DFT (PBEsol) gives Sn<sub>2</sub>Ni<sub>3</sub>Ag<sub>3</sub> [#115] a volume of 15.1 Å³ per atom. DFT (PBEsol) predicts that La2NiSnO6 [P4/mmm] has a formation energy of -2.35 eV per atom. DFT (PBE) predicts that Cu [Fm-3m] has a volume of 12.2 Å³ per atom. Experiment gives it a volume of 11.81 Å³/atom (diffraction). DFT (PBEsol) gives strontium stannate [#123] (in the SrTiO<sub>3</sub> lattice) a calculated band gap of 3.12 eV. As measured, unstrained SrSnO3 (orthorhombic perovskite, Pnma) has a band gap of 4.27 eV (indirect). DFT (PBE) predicts that high quartz (silica) (remark: doubtful: it includes the strain energy of another functional's geometry) has a formation energy of -2.80 eV per atom. As measured, SiO2 (alpha, P3121) has a formation enthalpy of -910.94 kJ/mol (298 K). BLYP+D3 predicts that ZnCd<sub>2</sub>Te<sub>3</sub> [#8] (+1% uniaxial deformation along [001]) has a volume of 33.9 Å³ per atom. DFT (PBE) gives face-centered cubic platinum a density of 20.76 g/cm³, a mean distance to the nearest neighbour of 2.805 Å, a lattice constant a of 3.967 Å and a mean distance from the Pt site to its 12 nearest neighbours of 2.805 Å. In the lab, Pt (Fm-3m) shows a density of 21450 kg/m³, or 21.45 g/cm³ (cubic, 293 K) and a = 3.92 Å (fcc). r2SCAN meta-GGA predicts that aluminum phosphate [#82] (-0.75% (001) biaxial strain) has a lowest optical phonon at the zone centre (negative if imaginary) of 131.5 cm⁻¹. PET-MAD-S 1.6 (machine-learned potential) gives Al<sub>3</sub>InP<sub>2</sub>As<sub>2</sub> [#160] a volume of 23.0 Å³ per atom. r2SCAN+D3(BJ) predicts that AlB6N7 [Fmm2] has an electron effective mass of 0.51 electron masses. DFT (PBEsol) gives Cs2AgGaCl6 [P4/mmm] (at 4 GPa) a volume of 24.0 Å³ per atom. r2SCAN meta-GGA gives AgSn [Pm-3m] a density of states within about 0.2 eV of the Fermi level of 0.333 states/eV per atom and an energy relative to the P3m1 structure of 22.41 meV/atom. DFT-LDA predicts that Li2Y [Fd-3m] has a density of states within about 0.2 eV of the Fermi level of 0.860 states/eV per atom, a shear modulus (Hill average) of 9.11 GPa, a Young's modulus (Hill average) of 24.62 GPa, an elastic constant C11 of 42.96 GPa, an elastic constant C12 of 19.94 GPa and an elastic constant C44 of 7.79 GPa. GFN1-xTB (tight binding) predicts that Ga<sub>2</sub>InN<sub>3</sub> [#186] (-0.5% (0001) biaxial strain) has an energy relative to the unstrained cell of 0.400 meV/atom and a mean in-plane stress, positive in tension of -0.909 GPa. optB88-vdW gives 1T-PtSe2 [P-3m1] (+2.4% biaxial strain in the (0001) plane, other dimensions held) (remark: doubtful: it relaxed to a cell whose proportions differ from the given one's by over 8%) a density of states within about 0.2 eV of the Fermi level of 0.171 states/eV per atom, an energy relative to the unstrained cell of 15.71 meV/atom and a mean in-plane stress, positive in tension of 4.505 GPa. r2SCAN meta-GGA gives ZrHfMg<sub>2</sub>O<sub>6</sub> [#225] an electron effective mass of 0.30 electron masses. r2SCAN meta-GGA gives L10 platinum manganese (remark: not the ground state) a magnetic moment of 2.27 μB per atom. DFT (PBE) gives ordered Sn<sub>0.5</sub>Si<sub>0.5</sub> [#51] a density of 4.412 g/cm³, a mean distance to the nearest neighbour of 2.540 Å, a lattice constant a of 4.212 Å, a lattice constant b of 4.293 Å, a lattice constant c of 6.111 Å and a mean distance from the Sn site to its 4 nearest neighbours of 2.707 Å. DFT (PBE) predicts that BiAlO3 [R3m] has a lattice constant a of 5.421 Å, a lattice constant c of 6.803 Å, a density of 8.172 g/cm³ and a mean distance to the nearest neighbour of 1.958 Å. In experiments on BiAlO3 (perovskite, R3c), the density is 8.201 g/cm³ (from unit-cell volume). rev-vdW-DF2 gives SnCdO<sub>2</sub> [#129] (in the MgSnO<sub>2</sub> lattice) a density of states within about 0.2 eV of the Fermi level of 0.188 states/eV per atom. SevenNet-0 (machine-learned potential) predicts that ordered In<sub>0.5</sub>Ga<sub>0.5</sub>Sb [#156] (+2% (0001) biaxial strain) has a lowest optical phonon at the zone centre (negative if imaginary) of 42.35 cm⁻¹. PET-OMat-S (machine-learned potential) gives HgSiNP [P3m1] a lowest optical phonon at the zone centre (negative if imaginary) of 64.14 cm⁻¹. SevenNet-l3i5 (machine-learned potential) predicts that CsScF4 [No. 119] has a shear modulus (Hill average) of 5.96 GPa, a Young's modulus (Hill average) of 15.50 GPa, an elastic constant C11 of 26.18 GPa, an elastic constant C12 of 9.79 GPa, an elastic constant C13 of 6.70 GPa and an elastic constant C33 of 19.98 GPa. DFT (PBE) predicts that NbTiCa<sub>2</sub>O<sub>6</sub> [#123] (in the Sr<sub>2</sub>TiNbO<sub>6</sub> lattice) has a density of states within about 0.2 eV of the Fermi level of 0.213 states/eV per atom.